DFT results

* Ba2YbCu4O8 (#65): DFT-HSE06 calculated band gap 0.12 eV
* Na6OTe2 (#164): DFT-HSE06 calculated band gap 2.25 eV
* Sr5InAl5 (#187): DFT-r2SCAN calculated band gap 0.00 eV
* Y2PdZn (#11): DFT-r2SCAN calculated band gap 0.00 eV
* Nb2MoSe2S4 (Cm): DFT-HSE06 calculated band gap 0.00 eV
* GdNbO4 (#13): DFT-HSE06 calculated band gap 4.96 eV; vs observed: GdNbO4 (monoclinic fergusonite, C2/c): band gap = 4.93 eV (powder, UV-vis diffuse reflectance)
* Li2PtI6 (R-3): DFT-HSE06 calculated band gap 1.77 eV
* Rb2RaU2O7 (I4/mmm): DFT-HSE06 calculated band gap 3.76 eV
* Rb4AuBrCl2 (I4/mmm): r²SCAN+rVV10 calculated band gap 3.95 eV
* RaHgO2 (#166): DFT-HSE06 calculated band gap 3.64 eV
* CsLi2Br3 (#60): DFT-HSE06 calculated band gap 5.76 eV
* LiCeCl5 (C2/c): DFT-HSE06 calculated band gap 2.92 eV
* Ag6InSb (Pmm2): DFT-r2SCAN calculated band gap 0.00 eV
* Ca2CuIrO6 (#14): DFT-HSE06 calculated band gap 1.24 eV
* NaGd(SeO4)2 (#2): DFT-HSE06 calculated band gap 5.74 eV
* Ba2AuSb2 (#12): r²SCAN+rVV10 calculated band gap 0.00 eV